Calculated properties

La4Ti3O12 (lanthanum titanium oxide) (R-3, No. 148), -0.75% biaxial strain parallel to (0001) / CHGNet 0.3.0+D3(BJ) (machine-learned potential) / mean atomic volume 12.1 Å³ per atom [expt.: unstrained La4Ti3O12 (R-3): volume 12.33 Å³/atom (diffraction)]
Sb2SC (P63/mmc, No. 194) / MACE-MPA-0 (machine-learned potential) / mean atomic volume 19.1 Å³ per atom
NaZn2Ge2 (I4/mmm), +1% uniaxial strain along [001] / PBE+D3(BJ) / mean atomic volume 19.1 Å³ per atom
HfWS5 (I4mm), at 2 GPa / WC / mean atomic volume 32.8 Å³ per atom
ordered In0.5Ga0.5S (P-6m2, No. 187) / PET-OMAD-S+D3(BJ) (machine-learned potential) / mean atomic volume 22.2 Å³ per atom
ordered Hf0.5Ti0.5O2 (Cm, No. 8) / PET-OMat-S (machine-learned potential) / mean atomic volume 13.5 Å³ per atom
monoclinic InSe (C2/m, No. 12), under an applied pressure of 1.5 GPa / r2SCAN+rVV10 / mean atomic volume 25.2 Å³ per atom
NaAuC2N2 (R-3, No. 148), +1% biaxial strain parallel to (0001) / PBEsol / mean atomic volume 17.2 Å³ per atom
Ga3Al3N4As2 (Pmm2, No. 25), +1% [010] uniaxial strain / PBEsol / mean atomic volume 14.2 Å³ per atom
Sc2Sb2SeTe5 (R3m, No. 160) / PBE+D3(BJ) / mean atomic volume 28.8 Å³ per atom
WC-type VC, +2% biaxial strain parallel to (0001) / PBEsol / mean atomic volume 9.3 Å³ per atom [expt.: unstrained VC (Fm-3m): volume 9.14 Å³/atom (diffraction)]
ordered Ta0.5Nb0.5P (Pc, No. 7), Pc configuration, 75% heteroatomic pairs / PBEsol / mean atomic volume 15.5 Å³ per atom
KYZr2O6 (potassium yttrium zirconium oxide) (P4/mmm, No. 123) / MACE-MPA-0 (machine-learned potential) / mean atomic volume 14.2 Å³ per atom
hexagonal GeSb4Te7 (P-3m1), -1% biaxial strain in the (0001) plane / LDA / mean atomic volume 30.0 Å³ per atom
ordered Mg0.5Hg0.5Te (P3m1, No. 156) / MACE-MPA-0 (machine-learned potential) / mean atomic volume 35.8 Å³ per atom
ordered Sn0.5Ge0.25Si0.25 (P-4m2, No. 115) / PBE / mean atomic volume 28.9 Å³ per atom
InGa4AlAs6 (indium gallium aluminum arsenide) (Cm, No. 8) / PBEsol / mean atomic volume 23.6 Å³ per atom
InNbO4 (indium niobium oxide) (P-4m2, No. 115) / optB88-vdW / mean atomic volume 11.6 Å³ per atom [expt.: InNbO4 (P2/c): volume 11.96 Å³/atom (diffraction)]
ordered ZnS0.5Se0.5 (P3m1, No. 156), +2.4% biaxial strain parallel to (0001) / Stillinger-Weber (force field) / mean atomic volume 22.0 Å³ per atom
Sn2Si (tin silicide) (Imma, No. 74), +0.5% [010] uniaxial strain / GFN1-xTB (tight binding) / mean atomic volume 29.3 Å³ per atom
Hg2ZnSe3 (mercury zinc selenide) (C2, No. 5) / PBE / mean atomic volume 27.2 Å³ per atom
Co10NiCu (P3m1) / PBE / mean atomic volume 11.0 Å³ per atom
Cs2PbSnBr6 (cesium lead tin bromide) (P4/mmm, No. 123), P4/mmm configuration, 67% heteroatomic pairs / SevenNet-l3i5 (machine-learned potential) / mean atomic volume 42.2 Å³ per atom
ThCN (C2/m) / r²SCAN / mean atomic volume 17.0 Å³ per atom
TaNbCN (R3m, No. 160), +1% biaxial strain parallel to (0001) / PBEsol / mean atomic volume 11.0 Å³ per atom
AuBiSeTe (P3m1, No. 156), under an applied pressure of 2 GPa / WC / mean atomic volume 28.4 Å³ per atom
TaWNb2P4 (tantalum tungsten niobium phosphide) (Amm2, No. 38) / r²SCAN / mean atomic volume 15.5 Å³ per atom
NbTi3O8 (C2/m), -2% biaxial strain in the (001) plane / GFN1-xTB (tight binding) / mean atomic volume 9.3 Å³ per atom
ordered AgCl0.5I0.5 (R-3m, No. 166) / PBEsol / mean atomic volume 24.1 Å³ per atom
PbSi4C3Ge2 (R3m, No. 160), under an applied pressure of 6 GPa / r2SCAN+rVV10 / mean atomic volume 14.3 Å³ per atom
TaW2MoS8 (P-6m2), +1% biaxial strain in the (0001) plane / GFN1-xTB (tight binding) / mean atomic volume 17.4 Å³ per atom
Ca3H2I4 (I4/mmm) / r²SCAN / mean atomic volume 39.1 Å³ per atom